crystal; symmetry; case; theory; remark; result; experiment
ZrIr7 intermetallic; Fm-3m, #225; -; DFT (r2SCAN); -; bulk resistivity at room temperature 9.3 uOhm cm; -
potassium aluminum germanide (KAlGe); P-6m2, #187; -; hybrid DFT (HSE06); -; theoretical bandgap energy 0.60 eV; -
NaZr2BiTe2; R-3m; -; DFT (r2SCAN); -; average volume per atom 28.1 Å³ per atom; -
α-tin monosulfide; Pnma, #62; external pressure of 3 GPa; DFT (PBEsol); -; B0 57 GPa; SnS (Pnma): bulk modulus = 36.6 GPa (synchrotron powder XRD under pressure)
calcium magnesium bismuth hydride (CaMgBiH); P4/nmm, #129; -; hybrid DFT (HSE06); -; "C13 22.75 GPa; C33 57.85 GPa; C44 24.21 GPa; Poisson's ratio (Voigt–Reuss–Hill average) 0.242; polycrystalline longitudinal sound velocity 3.699 km s⁻¹; vt (polycrystal) 2.159 km s⁻¹"; -
TiNbMo3 intermetallic; R3m, #160; -; DFT (r2SCAN); -; bulk resistivity at room temperature 12.2 uOhm cm; -
magnesium cadmium sulfide (Mg2Cd3S5); Imm2, #44; -; HISS; -; theoretical lowest direct bandgap 3.232 eV; -
face-centered cubic palladium; -; -0.75% (111) biaxial strain; optB86b-vdW; -; "electronic density of states near the Fermi level (within about 0.2 eV) 2.222 states/eV per atom; average vF 2.907 10⁵ m/s; direction-averaged Drude plasma frequency 7.367 eV; in-plane Drude plasma frequency 7.488 eV; intraband plasma energy for polarisation parallel to the c axis 7.119 eV; ρ × λ (directional average) 4.133 10⁻¹⁶ Ω m²"; unstrained Pd (Fm-3m): plasma energy = 5.5 eV, plasma energy = 5.46 eV (Drude fit by eye to infrared optical constants), plasma energy = 5.67 eV (from infrared Drude fit, optical)
lanthanum iron antimonide (La3FeSb); P4mm, #99; -; PET-OMat-S (machine-learned potential); -; average volume per atom 29.0 Å³ per atom; -
NbTi2 intermetallic; Fd-3m, #227; -; DFT (PBEsol); -; average volume per atom 16.9 Å³ per atom; -
HfPtNiIn intermetallic; F-43m, #216; -; hybrid DFT (HSE06); without LO-TO splitting; highest phonon wavenumber at q = 0 (without LO–TO splitting) 160 cm^-1; -
tantalum titanium nitride (TaTi2N3); P31m, #157; -; DFT (r2SCAN); -; electronic density of states near the Fermi level (within about 0.4 eV) 0.654 states/eV per atom; -
lithium thallium oxide (LiTlO); R-3m, #166; -; DD-RSH-CAM; -; theoretical bandgap energy 2.40 eV; -
AgCs2GaF6; P-3m1; -; DFT (r2SCAN); without LO-TO splitting; highest phonon wavenumber at q = 0 (without LO–TO splitting) 497 cm^-1; -
Cs4Mg2Cd2AsP3; Fmm2, #42; -; hybrid DFT (HSE06); -; "ρ_calc 4.418 g/cm³; ⟨dNN⟩ 2.988 Å; a 9.098 Å; b lattice parameter 9.100 Å; unit cell dimension c 17.67 Å; mean bond length at the P site for 4-fold coordination 2.692 Å"; -
titanium platinum lead silicide (Ti3Pt3PbSi2); Imm2, #44; -; rev-vdW-DF2; -; average volume per atom 18.4 Å³ per atom; -
In3AlNP3; Cm, #8; -; PET-OMat-S (machine-learned potential); -; average volume per atom 21.7 Å³ per atom; -
Ga3InNAs3; Amm2; -; DFT (PBEsol); -; average volume per atom 20.8 Å³ per atom; -
Cu2CdGeSe2S2; P1; -; PET-OMat-S (machine-learned potential); -; average volume per atom 22.1 Å³ per atom; -
Zr2CO; R-3m; -1% uniaxial strain along [0001]; DFT (r2SCAN); -; "phonon-induced electrical resistivity parallel to the basal plane at 300 K 12.90 uOhm cm; phonon-limited electrical resistivity ρc at 300 K 40.55 uOhm cm; total EPC strength λ 0.476; mean free path le of conduction electrons at 300 K 7.568 nm"; -
hafnium zirconium carbide (Hf2Zr2C); P4/mmm, #123; -; DFT (r2SCAN); -; theoretical bandgap energy 0.00 eV; -
ZnHfBi intermetallic; P4/nmm, #129; -; DFT (r2SCAN); -; enthalpy of formation -0.21 eV per atom; -
MgYAuGa; F-43m; +2% uniaxial strain along [110]; DFT (PBEsol); without LO-TO splitting; highest phonon wavenumber at q = 0 (without LO–TO splitting) 219 cm^-1; -
Sr3GeO; Imma, #74; keeping the Ba3GeO lattice; DFT (r2SCAN); -; "⟨dNN⟩ 2.842 Å; mean Sr-site bond distance (CN = 2) 2.727 Å"; -
InAl3P3Bi; P3m1; at 4.5 GPa; GFN1-xTB (tight binding); without LO-TO splitting; highest phonon wavenumber at q = 0 (without LO–TO splitting) 405 cm^-1; -
copper aluminum silicide (CuAl4Si); I41/amd, #141; -; SevenNet-0 (machine-learned potential); -; average volume per atom 16.9 Å³ per atom; -
Sc3AuIn2Al3 intermetallic; P-62m, #189; -; DFT (PBEsol); without LO-TO splitting; highest phonon wavenumber at q = 0 (without LO–TO splitting) 332 cm^-1; -
CrCuTe4; P2/m; -3% biaxial strain in the (100) plane; DFT (r2SCAN); -; "electronic density of states near the Fermi level (within about 0.2 eV) 0.328 states/eV per atom; spin polarization ratio near the Fermi energy -30.42 %; largest on-site spin moment 3.071 μB; E(ε) − E(0) 14.22 meV per atom; avg. in-plane stress (+ = tension) -2.765 GPa"; -
rubidium calcium antimonide (RbCaSb); P4/nmm, #129; -; DFT (PBEsol); -; average volume per atom 39.6 Å³ per atom; -
sodium lutetium chloride (Na3LuCl6); R3, #146; -; PET-MAD-S 1.6+D3(BJ) (machine-learned potential); -; B0 23 GPa; -
PbSiTe3; P-31m, #162; -; hybrid DFT (HSE06); -; electronic density of states near the Fermi level (within about 0.4 eV) 0.410 states/eV per atom; -
TaRh2Zn intermetallic; Pmmm, #47; -; hybrid DFT (HSE06); -; B0 208 GPa; -